Calculated properties

At the r²SCAN-L level, IrNiAg5 [Cm] (remark: doubtful: it includes the strain energy of another functional's geometry) shows an energy of formation of 0.27 eV/atom.
At the DFT-HSE06 level, the PtAg2Cu4 (11-20) surface [R3m] (5.4 Å thick layer) shows a density of states within about 0.2 eV of the Fermi level of 0.271 states/eV per atom.
At the SevenNet-l3i5 (machine-learned potential) level, La2Au6Al [P-3m1] shows a shear modulus (Hill average) of 19.52 GPa, a Young's modulus (Hill average) of 54.68 GPa, an elastic constant C11 of 109.2 GPa, an elastic constant C12 of 74.52 GPa, an elastic constant C13 of 84.50 GPa and an elastic constant C33 of 130.2 GPa.
At the WC level, Mn incorporated on the Ru sublattice (Mn(Ru)) (site 3 of 3) in Ru6RhAl7 [P4/mmm] (16.7% Mn substitution) shows a density of states within about 0.4 eV of the Fermi level of 0.673 states/eV per atom, a spin polarisation near the Fermi level of -11.43 %, a net spin moment of the cell of 2.162 μB and a largest spin moment on one atom of 2.198 μB.
According to vdW-DF2, a neutral Pt vacancy (V(Pt)) in Pt2Al3 [P-3m1] (supercell of 45 atoms) has a density of states within about 0.4 eV of the Fermi level of 0.239 states/eV per atom.
At the DFT-PBEsol level, RbScGeBr6 [P312] shows a lowest optical phonon at the zone centre (negative if imaginary) of 21.50 cm⁻¹.
According to rMS-RPBEl, post-perovskite calcium ruthenium trioxide (remark: doubtful: the cells may be in different spin or electronic states, so their differences needn't come from the stated change) has a reflectance at 589 nm of 17.45 %, a refractive index at 589 nm of 2.432 and an extinction coefficient at 589 nm of 0.074.
According to vdW-DF3-opt1, V2CS2 [R-3m] has a density of states within about 0.4 eV of the Fermi level of 0.379 states/eV per atom.
At the DFT-PBEsol level, the aluminum sulfide (100) surface [C2/m] (7.4 Å thick layer) shows an electron affinity of 4.60 eV.
At the DFT-r2SCAN level, a (101)-cut slab of IrAuSn4 (roughly 11 Å in thickness, corresponding to a {111} face of the cubic parent) shows a theoretical band gap of 0.00 eV.
According to DFT-HSE06, Ra4TeSH4 [Cmmm] has an energy of formation of -1.03 eV/atom.
According to DFT-r2SCAN, Ru8PtRh3 [P-1] (intermediate pair configuration) has a shortest distance between the two Pt atoms of 3.781 Å.
At the DFT-HSE06 level, a neutral Zn vacancy (V(Zn)) (site 3 of 4) in Zn7SSe6 [Imm2] (supercell of 28 atoms) (remark: doubtful: the moment doesn't fit the electron count, so bands are partly filled on this k-mesh) shows a theoretical widest gap near the Fermi level of 1.780 eV, a theoretical gap between filled and empty levels of 0.000 eV, a net spin moment of the cell of 1 μB and a largest spin moment on one atom of 0.241 μB.
At the MACE-MPA-0 (machine-learned potential) level, a neutral Hf-on-Ni antisite (Hf(Ni)) in Hf4NiAl [I422] (24-atom supercell, referenced to the pure elements) shows a defect formation energy of 2.24 eV.
According to DFT-r2SCAN, the AgCuSb (100) surface [I4/mmm] (8.3 Å thick layer) has a work function of 4.38 eV.
According to SOGGA, the (010) surface of NiPS [P21/c] (8.2 Å film) has a density of states within about 0.2 eV of the Fermi level of 0.439 states/eV per atom.
According to PBEsol+DMFT, Ga incorporated on the Al sublattice (Ga(Al)) in Co2NiAl [P4/mmm] (1 of 8 replaced) has a largest lasting moment of a d shell in the paramagnet of 0.750 μB and a largest instantaneous moment of a d shell of 1.552 μB.
At the DFT-PBEsol level, Pd2CuSn4 [R-3m] (remark: without LO-TO splitting) shows a top optical phonon of 223 cm-1.
According to r²SCAN+D3(BJ), NbWCl8 [C2] has a volume of 23.5 Å³/atom.
At the DFT (LDA) level, Ge2SSe [Pmc21] shows a theoretical band gap of 0.52 eV. In experiments on Ge2SSe (alloy, Pnma), the band gap is 1.38 eV (polarised absorption and photoreflectance).
At the DFT-HSE06 level, a neutral Ar interstitial in Nb6Mn3O11 [P-3m1] (40-atom cell, from the pure elements) (remark: not the ground state; doubtful: it includes the strain energy of another functional's geometry) shows a defect formation energy of 5.62 eV.
According to DFT-PBEsol, Sc4BiSe3 [Fmmm] has a lattice constant a of 7.859 Å, a lattice constant b of 7.870 Å, a lattice constant c of 11.08 Å, a density of 6.066 g/cm³, a mean distance to the nearest neighbour of 2.715 Å and a mean distance from Bi to its 6 nearest neighbours of 2.826 Å.
At the DFT-r2SCAN level, P incorporated on the Se sublattice (P(Se)) (site 1 of 8) in a sheet of HfTa2TiSe8 (1 of 32 replaced) shows a lattice constant a of 3.596 Å, a lattice constant b of 12.47 Å, a height between the outermost atoms of 3.567 Å, a mean distance from the doped site to its 3 nearest neighbours of 2.439 Å and a change in area per atom of 0.494 %.
According to DFT-r2SCAN, Sc5Ru4Rh [P4/mmm] has an energy of formation of -0.69 eV/atom.
According to DFT-r2SCAN, In substituting for Ga (site 2 of 3) in Ca2Zn3Ga4Si [C222] (1 in 12) has a lattice constant a of 5.860 Å, a lattice constant b of 5.855 Å, a lattice constant c of 11.03 Å, a mean distance from the doped site to its 4 nearest neighbours of 2.680 Å and a change in volume per atom of 1.664 %.
According to DFT (LDA), the Rb2OsCl4Br2 (100) surface [I4/mmm] (10.7 Å thick layer) has a net moment of 0.22 μB/atom.
According to DFT-HSE06, a (010) film of Sc3In2Se6 (about 12 Å thick (on the ordered crystal's own axes), with Bi for the outermost In) has a theoretical band gap of 0.00 eV.
According to PET-OMAD-S (machine-learned potential), a neutral Mg-on-Sc antisite in MgY2ScC [P4/mmm] (40-atom cell, from the pure elements) has a defect formation energy of 0.77 eV.
According to r²SCAN+D3(BJ), K3Cl2I [P-3m1] has a volume of 34.3 Å³/atom.
At the DFT-HSE06 level, a neutral Rh vacancy (V(Rh)) (11-fold site) in YRh4Ga2Al [R-3m] (supercell of 32 atoms) shows a density of states within about 0.4 eV of the Fermi level of 0.227 states/eV per atom.
According to PET-OMAD-S (machine-learned potential), BaAu3Si [R3m] has a volume of 22.6 Å³/atom.
According to DFT-r2SCAN, Nb2CrFe3 [P63/mmc] (remark: doubtful) has a lowest optical phonon at the zone centre (negative if imaginary) of 113.3 cm⁻¹.